Simulation summary

We ran r2SCAN on CrCo3Te4 [P-43m, #215] and found that its DOS within ~0.2 eV of E_F is 0.717 states/eV per atom, its spin polarisation in the vicinity of the Fermi level is 2.34 % and its largest atomic spin magnetic moment is 3.163 μ_B.
When Cu3SbTe4 [Fmm2, #42] (ordered variant in I-42m) is calculated with PET-OMat-S (machine-learned potential), the average volume per atom is 28.6 Å^3/atom.
When CoRuNi2Cu8 [I4/mmm] is calculated with PBEsol, the average volume per atom is 11.3 Å^3/atom.
When Rb2CaBr4 [I4/mmm] is calculated with PET-OMat-S (machine-learned potential) (remark: without LO-TO splitting), the top zone-centre optical mode is 208 cm^-1.
We ran r2SCAN on ordered Ba0.5Sr0.5HgSb [P-3m1, #164] and found that its average volume per atom is 32.2 Å^3/atom.
We ran r2SCAN on TlSrF3 [Pm-3m] (on the lattice of TlYbF3) (remark: doubtful: two programs disagree under PBEsol) and found that its calculated energy band gap is 4.81 eV.
When Sn3CdS4 [Pm-3m] is calculated with PBEsol, the heat of formation is -0.46 eV per atom.
We ran SOGGA11 on CoPt3 [C2/m] (spins up-up-down-down) and found that its magnetization M is 0.00 μB per atom. Measurements on Co0.25Pt0.75 (Pm-3m) find a saturation moment per atom of 0.61 μB.
When ordered In3P0.5Sb1.5Bi [Cm, #8] (+3% [001] uniaxial strain) is calculated with PET-MAD-S 1.6 (machine-learned potential), the average volume per atom is 34.7 Å^3/atom.
We ran MACE-MPA-0 (machine-learned potential) on CuAgSb2O4 [Pmn21] (remark: doubtful: it relaxed to a cell whose proportions differ from the given one's by over 8%) and found that its lowest ω_opt(Γ) (< 0 if imaginary) is 18.53 cm^-1.
When BaSn2 [Pnma, #62] is calculated with r2SCAN, the average volume per atom is 37.3 Å^3/atom. Measurements on BaSn2 (P-3m1) find a volume of 34.65 Å³/atom (293 K, diffraction).
We ran r²SCAN+rVV10 on MgCu2ZnO4 [Pmm2] and found that its DOS within ~0.2 eV of E_F is 0.160 states/eV per atom, its spin polarisation in the vicinity of the Fermi level is -32.73 % and its largest atomic spin magnetic moment is 0.532 μ_B.
We ran PBEsol on LuNi4Cu3O12 [Im-3] and found that its DOS within ~0.4 eV of E_F is 0.490 states/eV per atom, its G_Hill is 88.64 GPa, its Young's modulus (Voigt–Reuss–Hill average) is 235.8 GPa, its C11 is 345.3 GPa, its C12 is 174.6 GPa and its C44 is 90.90 GPa.
When Cs2KZrOF5 [I4mm, #107] is calculated with LDA, the average volume per atom is 18.4 Å^3/atom.
When Y2AlCo3 [R-3m, #166] (lattice fixed to that of Y2FeCo3) is calculated with PBEsol+DMFT, the largest long-lived d-shell local moment in the paramagnetic state is 0.257 μ_B, the largest instantaneous d-shell magnetic moment is 1.437 μ_B and the ratio of the quasiparticle effective mass to the band mass is 1.407.
We ran r²SCAN+SOC on Hf3Cu2AgS8 [R-3m] and found that its DOS within ~0.4 eV of E_F is 0.302 states/eV per atom.
We ran WC on KO [Cmce, #64] (+0.75% [100] uniaxial strain) and found that its calculated direct band gap is 2.531 eV.
We ran HISS on Au8Li [I4/mmm, #139] and found that its DOS within ~0.2 eV of E_F is 0.228 states/eV per atom.
When EuMg2La [Fm-3m, #225] is calculated with PET-OMat-S (machine-learned potential), the bulk modulus B is 27 GPa.
When MgCu2SiSSe3 [Cm, #8] is calculated with PBEsol, the bulk modulus B is 72 GPa.
We ran PBEsol on monoclinic Ga2S3 [Cc, #9] and found that its average volume per atom is 21.6 Å^3/atom. Experimentally, Ga2S3 (Cc) has a volume of 21.34 Å³/atom (294 K, diffraction).
When ZrPt2Se5Te [Cm, #8] is calculated with BEEF-vdW, the calculated energy band gap is 0.42 eV.
We ran r2SCAN on Ca2Ag5Al2 [P4/mmm, #123] (remark: doubtful) and found that its DOS within ~0.2 eV of E_F is 0.454 states/eV per atom.
When Ag2ZnI4 [Aem2, #39] is calculated with r²SCAN50, the calculated direct band gap is 5.057 eV.